| formula | space group | functional | volume [Å³ per atom] | experiment |
|---|---|---|---|---|
| monoclinic F7 Sn1 Y1 | #4 | r2SCAN | 15 | volume = 14.43 Å³/atom (293 K, diffraction) |
| NaCl-type ThS | - | r2SCAN | 23 | volume = 22.80 Å³/atom (diffraction) |
| triclinic In1 O5 P1 V1 | #2 | r2SCAN+U | 12 | - |
| triclinic B2 Ca1 O8 Si2 | #2 | r2SCAN | 8 | B2 Ca1 O8 Si2 (Pnma): volume = 10.45 Å³/atom (298 K, diffraction) |
| monoclinic Ni1 O4 Te1 | #14 | r2SCAN+U | 11 | - |
| orthorhombic Co1 F4 Ni1 | #65 | r2SCAN+U | 11 | - |
| monoclinic K$_2$MnF$_5$·H$_2$O | #11 | r2SCAN+U | 13 | volume = 13.51 Å³/atom (diffraction) |
| trigonal N1 Ta1 Ti1 | #156 | r2SCAN | 13 | - |
| In3GaF6 | Fmmm | r2SCAN | 18 | - |
| tetragonal Se2 Ti3 | #139 | r2SCAN+rVV10 | 19 | - |
| cubic Ba2 Ni1 O6 Rh1 | #225 | r2SCAN+U | 13 | - |
| orthorhombic Ca2 Ge1 O4 | #70 | r2SCAN | 14 | Ca2 Ge1 O4 (Pnma): volume = 14.46 Å³/atom (295 K, diffraction) |
| BaCo2V2O8 | I41/acd | r2SCAN+U | 13 | volume = 12.53 Å³/atom (diffraction) |
| monoclinic F11 Na1 Zn1 Zr2 | #12 | r2SCAN | 14 | volume = 13.96 Å³/atom (293 K, diffraction) |
| Sn2Se3 | P-3m1 | r2SCAN+rVV10 | 26 | - |
| tetragonal B1 Li3 N2 | #136 | r2SCAN | 9 | volume = 9.45 Å³/atom (diffraction) |
| rhombohedral C3 Ga2 Hf5 | #166 | r2SCAN | 15 | - |
| cubic Ge1 Li1 Pt1 Sc1 | #216 | r2SCAN | 15 | - |
| monoclinic Ga2 O8 V3 | #15 | r2SCAN+U | 11 | - |
| monoclinic Ni1 Rh2 Se4 | #12 | r2SCAN | 18 | volume = 17.75 Å³/atom (diffraction) |
| cubic Ba2 O6 Sn1 Ti1 | #225 | r2SCAN | 13 | - |
| orthorhombic La1 Mn2 O5 | #55 | r2SCAN+U | 12 | - |
| orthorhombic Al2 O12 P3 Rb3 | #36 | r2SCAN | 16 | - |
| orthorhombic In1 La2 O7 Sb1 | #74 | r2SCAN | 14 | - |